Simulation summary

We ran HISS on Pt incorporated on the Mg sublattice in ringwoodite (Mg2SiO4) (1 in 16) and found that its theoretical largest energy gap near the Fermi level is 4.275 eV, its theoretical HOMO-LUMO gap is 4.275 eV, its total magnetic moment per cell is 2 μB and its maximum site-projected spin moment is 1.394 μB. Measurements on undoped Mg2SiO4 (forsterite, Pnma) find an optical gap of 7.5 eV (single crystal, onset of absorption, possibly excitonic, band gap may be higher, optical transmission).
When a neutral B vacancy in CaB2SnO6 in R-3 (40-atom cell) is calculated with evGW0@r2SCAN (remark: doubtful), the theoretical largest energy gap near the Fermi level is 3.145 eV.
We ran r2SCAN50 on a neutral Ca antisite on the Sr site (site 1 of 2) in CaSr2BaSe4 in P2/m (32-atom cell) and found that its theoretical largest energy gap near the Fermi level is 5.345 eV and its theoretical HOMO-LUMO gap is 5.345 eV.
When S incorporated on the O sublattice (2-fold site) in In2CaAs2O7 in R32 (3.57% S) is calculated with DFT (r2SCAN), the theoretical largest energy gap near the Fermi level is 2.693 eV and the theoretical HOMO-LUMO gap is 2.693 eV.
When a neutral interstitial F atom in Cs2As3 in Fmmm (30-atom cell) is calculated with DFT (r2SCAN), the theoretical largest energy gap near the Fermi level is 0.818 eV and the theoretical HOMO-LUMO gap is 0.000 eV.
We ran hybrid DFT (HSE06) on Pb incorporated on the Sc sublattice (site 2 of 2) in AlInSc2N4 in P4mm (1 in 8) (remark: doubtful: a missing or small moment may come from starting with too little spin, or none) and found that its theoretical largest energy gap near the Fermi level is 0.617 eV, its theoretical HOMO-LUMO gap is 0.000 eV, its total magnetic moment per cell is 0.000 μB and its maximum site-projected spin moment is 0.000 μB.
We ran hybrid DFT (HSE06) on Ga incorporated on the Si sublattice in Ag2BaSiSTe3 in Cm (1 in 4) and found that its theoretical largest energy gap near the Fermi level is 1.286 eV and its theoretical HOMO-LUMO gap is 0.000 eV.
When Hf incorporated on the Eu sublattice in PdEuKO3 in C2/m (1 in 6) is calculated with PBE0-1/3, the theoretical largest energy gap near the Fermi level is 2.544 eV, the theoretical HOMO-LUMO gap is 0.682 eV, the total magnetic moment per cell is 31 μB and the maximum site-projected spin moment is 6.100 μB.
When ordered Ge0.75Si0.25 in P3m1 is calculated with r2SCAN+rVV10, the theoretical largest energy gap near the Fermi level is 0.348 eV and the theoretical HOMO-LUMO gap is 0.348 eV.
We ran DFT (PBEsol) on a neutral interstitial H atom in alpha-UO3 in P-3m1 (36-atom cell) and found that its theoretical largest energy gap near the Fermi level is 1.826 eV and its theoretical HOMO-LUMO gap is 0.000 eV. Measurements on UO3 (P-3m1) find a band gap of 2.26 eV (film, UV-vis spectroscopy).
We ran hybrid DFT (HSE06) on Sb substituting for Ca in CaCu3O4 in Cmmm (1 in 4) (remark: doubtful: the moment doesn't fit the electron count, so bands are partly filled on this k-mesh) and found that its theoretical largest energy gap near the Fermi level is 2.208 eV, its theoretical HOMO-LUMO gap is 0.000 eV, its total magnetic moment per cell is 4 μB and its maximum site-projected spin moment is 0.645 μB.
When a neutral native N interstitial in KH2N in P21212 (32-atom cell) is calculated with DFT (r2SCAN), the theoretical largest energy gap near the Fermi level is 1.758 eV and the theoretical HOMO-LUMO gap is 1.758 eV.
We ran r2SCAN+D3(BJ) on As incorporated on the Ga sublattice in hexagonal GaP (1 in 24) and found that its theoretical largest energy gap near the Fermi level is 0.850 eV and its theoretical HOMO-LUMO gap is 0.850 eV. Experimentally, GaP (P63mc) has a band gap of 2.19 eV (nanostructure, film, 10 K, photoluminescence excitation).
We ran DFT-LDA on Al incorporated on the Cd sublattice (site 1 of 3) in Zn2HgCd3S6 in P3m1 (1 in 12) and found that its theoretical largest energy gap near the Fermi level is 0.334 eV and its theoretical HOMO-LUMO gap is 0.000 eV.
When As incorporated on the Ge sublattice in NiPtTi2Ge2 in P-4m2 (1 in 8) is calculated with BEEF-vdW, the theoretical largest energy gap near the Fermi level is 0.313 eV and the theoretical HOMO-LUMO gap is 0.000 eV.
When Mo2WS5Te in P3m1 is calculated with PBE0, the theoretical largest energy gap near the Fermi level is 0.898 eV and the theoretical HOMO-LUMO gap is 0.898 eV.
We ran GW (G0W0@PBEsol) on a neutral Sc antisite on the In site (site 2 of 3) in AlIn3Sc3N7 in R3m (42-atom cell) and found that its theoretical largest energy gap near the Fermi level is 2.109 eV and its theoretical HOMO-LUMO gap is 2.109 eV.
When Sn incorporated on the Ge sublattice in GeO2 in Ima2 (12.5% Sn) is calculated with hybrid DFT (HSE06), the theoretical largest energy gap near the Fermi level is 5.275 eV and the theoretical HOMO-LUMO gap is 5.275 eV. Measurements on undoped GeO2 (rutile, P42/mnm) find an optical gap of 5.35 eV (direct-allowed transition).
We ran SOGGA on Rb4Zn2PbSn in Amm2 and found that its theoretical largest energy gap near the Fermi level is 0.247 eV and its theoretical HOMO-LUMO gap is 0.247 eV.
We ran DFT (PBEsol) on AlBi2LaO6 in R3 and found that its theoretical largest energy gap near the Fermi level is 2.785 eV and its theoretical HOMO-LUMO gap is 2.785 eV.
We ran hybrid DFT (HSE06) on Mg incorporated on the Si sublattice (site 2 of 2) in coesite (SiO2) in C2/c (1 in 8) and found that its theoretical largest energy gap near the Fermi level is 4.828 eV, its theoretical HOMO-LUMO gap is 1.938 eV, its total magnetic moment per cell is 2 μB and its maximum site-projected spin moment is 0.665 μB. When undoped SiO2 (amorphous, fused silica) is measured, the band gap is 9.0 eV (298 K).
We ran hybrid DFT (HSE06) on Mo incorporated on the Cr sublattice (site 1 of 2) in Cr2Ag2O7 in P-1 (1 in 8) (remark: doubtful: the cells may differ in a second way, such as a distortion that only some of them made, so their differences needn't come from the stated change) and found that its theoretical largest energy gap near the Fermi level is 2.364 eV and its theoretical HOMO-LUMO gap is 2.364 eV.
When a neutral Sc-on-Y antisite (site 1 of 3) in Y3Sc4InN8 in Cm (32-atom cell) is calculated with TPSSh, the theoretical largest energy gap near the Fermi level is 1.149 eV and the theoretical HOMO-LUMO gap is 1.149 eV.
When the neutral La vacancy in TaLaN2O in Pbcm (40-atom cell) is calculated with hybrid DFT (HSE06), the theoretical largest energy gap near the Fermi level is 1.224 eV, the theoretical HOMO-LUMO gap is 0.274 eV, the total magnetic moment per cell is 3 μB and the maximum site-projected spin moment is 0.440 μB. In the lab, undoped TaLaN2O (C2/m) shows a band gap of 1.99 eV (powder, diffuse reflectance).